Simulation summary

crystal; space group; case; theory; remark; result; expt.
SnGeSi14; P-42m; -; PBE; -; electron effective mass 0.27 m_0; -
trigonal Bi2Te; P-3m1, No. 164; (0001) plane strained biaxially by -0.75%; PBE; -; computed band gap 0.00 eV; -
InGa2AlAs4; Cm; +0.75% uniaxial strain along [001]; PBE; -; computed Eg (direct) 0.577 eV; -
monoclinic As2MoP2W; Cm, No. 8; (100) plane strained biaxially by +1%; PET-OMAD-S (machine-learned potential); -; "E_strain 2.850 meV per atom; direction-averaged in-plane stress σip (positive for tension) 3.010 GPa"; -
cubic AgNbO3; -; in the unit cell of NaNbO3; PBEsol; -; computed Eg (direct) 1.563 eV; unstrained AgNbO3 (Pbcm): band gap = 2.8 eV (polycrystal, UV-vis absorption)
rhombohedral CdGe2O6Zn; R3, No. 146; -; PBE; doubtful; hole conductivity effective mass (directional harmonic mean) 2.885 m_0; -
rhombohedral CoNiO3; R-3, No. 148; (0001) plane strained biaxially by -3%; LDA; -; "electronic density of states near the Fermi level (within about 0.2 eV) 0.453 states/eV per atom; spin polarisation of the electronic states near the Fermi level 74.09 %; maximum local spin moment 0.720 μB"; -
monoclinic BiS4V; P2/m, No. 10; -; PBE+D3(BJ); -; "mass density 5.310 g cm⁻³; mean nearest-neighbor separation 2.422 Å; unit-cell parameter a 5.260 Å; unit-cell parameter b 3.512 Å; c 6.582 Å; cell angle beta (conventional cell) 93.45 degrees"; -
Fe2HF; P-4m2; at 6 GPa; PBE; -; net spin moment 1.37 μB/atom; -
MoSTe; R3m; -; PBE+D3(BJ); -; volume 20.1 Å3/atom; -
tetragonal O6Pb2SnTi; P4mm, No. 99; (001) plane strained biaxially by +2%; MACE-MPA-0 (machine-learned potential); -; "E_strain 5.464 meV per atom; direction-averaged in-plane stress σip (positive for tension) 3.484 GPa"; -
ScGaN2; C2/m; -; PET-MAD-S 1.6 (machine-learned potential); -; energy difference ΔE with respect to the C2 ordered configuration -5.782 meV per atom; -
HfSn3S8; R-3m; -; PET-OMat-S (machine-learned potential); -; minimum optical phonon frequency ω_min at the Γ point (imaginary modes negative) 37.40 cm-1; -
rhombohedral In2SeTe; R3m, No. 160; -; PBE+D3(BJ); -; volume 31.9 Å3/atom; -
marcasite-type As2Ru; -; -; r2SCAN; -; "GH 119.6 GPa; VRH Young's modulus 288.4 GPa; νH 0.205; speed of sound (longitudinal, polycrystalline) 6.258 km s⁻¹; isotropic aggregate VS 3.811 km s⁻¹"; -
Fe4Se3F5; Cmcm; -; PET-OMat-S (machine-learned potential); "not the ground state; doubtful: it relaxed to a cell whose proportions differ from the given one's by over 8%"; minimum optical phonon frequency ω_min at the Γ point (imaginary modes negative) -95.13 cm-1; -
tetragonal Cd2SeTe; P-4m2, No. 115; -; PBE; -; bulk modulus K 39 GPa; -
tetragonal CdHgTe4Zn2; P-42m, No. 111; -; PET-OMat-S (machine-learned potential); -; minimum optical phonon frequency ω_min at the Γ point (imaginary modes negative) 27.29 cm-1; -
tetragonal BaCaO6Zr2; P4mm, No. 99; -; rigid-ion Morse (force field); doubtful; "GH 97.54 GPa; VRH Young's modulus 248.4 GPa; elastic tensor component C11 398.0 GPa; elastic tensor component C12 77.36 GPa; elastic tensor component C13 72.56 GPa; elastic tensor component C33 400.8 GPa"; -
orthorhombic O4VW; Pnc2, No. 30; -; PBEsol; -; "mass density 7.981 g cm⁻³; mean nearest-neighbor separation 1.955 Å; unit-cell parameter a 4.844 Å; unit-cell parameter b 4.591 Å; c 5.591 Å; average distance from the V site to its 6 nearest neighbors 1.986 Å"; -
KBiO2; R-3m; -; SevenNet-l3i5 (machine-learned potential); -; volume 18.0 Å3/atom; KBiO2 (C2/c): volume = 18.92 Å³/atom (diffraction)
monoclinic C5HfMo2Ta2; C2/m, No. 12; shear strain of +1.5% between the [100] and [010] directions; WC; -; electronic density of states near the Fermi level (within about 0.2 eV) 0.296 states/eV per atom; -
orthorhombic HfO8SiSnZr; Pmmm, No. 47; -; PBEsol; -; "unit-cell parameter a 3.092 Å; unit-cell parameter b 6.601 Å; c 6.702 Å; mass density 6.609 g cm⁻³; mean nearest-neighbor separation 1.964 Å"; -
tetragonal P3TaZr2; I4/mmm, No. 139; -; PBEsol; without LO-TO splitting; highest Γ-point phonon frequency 374 cm-1; -
orthorhombic O4SiTi; Cmmm, No. 65; -; SevenNet-l3i5 (machine-learned potential); -; volume 9.3 Å3/atom; -
trigonal CCrN2Ti2; P-3m1, No. 164; -; PET-OMat-S (machine-learned potential); -; volume 9.5 Å3/atom; -
ThNi2Ge2; I4/mmm; -; r2SCAN; -; computed band gap 0.00 eV; -
rhombohedral Cr2Te3; R-3, No. 148; -; PBEsol; -; "electronic density of states near the Fermi level (within about 0.2 eV) 0.310 states/eV per atom; spin polarisation of the electronic states near the Fermi level 82.33 %; maximum local spin moment 3.149 μB"; Cr2Te3 (P-31c): ordered moment = 2.78 μB (for Cr, the largest of three Cr sites, by neutron scattering, on a single crystal)
monoclinic Al3InO6; Cm, No. 8; (001) plane strained biaxially by -0.5%; HSE06@PBE; -; computed Eg (direct) 5.068 eV; -
monoclinic AlNbO4; C2/m; -1% uniaxial strain along [001]; PBEsol; doubtful; hole conductivity effective mass (directional harmonic mean) 2.931 m_0; -
rhombohedral Al3GaS6; R3, No. 146; (0001) plane strained biaxially by +1.6%; PBE; -; volume 18.2 Å3/atom; -
monoclinic MgO3Si; C2/m, No. 12; (100) plane strained biaxially by -3%; LDA; -; computed Eg (direct) 5.278 eV; unstrained MgO3Si (enstatite, Pbca): band gap = 8.8 eV (300 K, normal-incidence specular reflectance)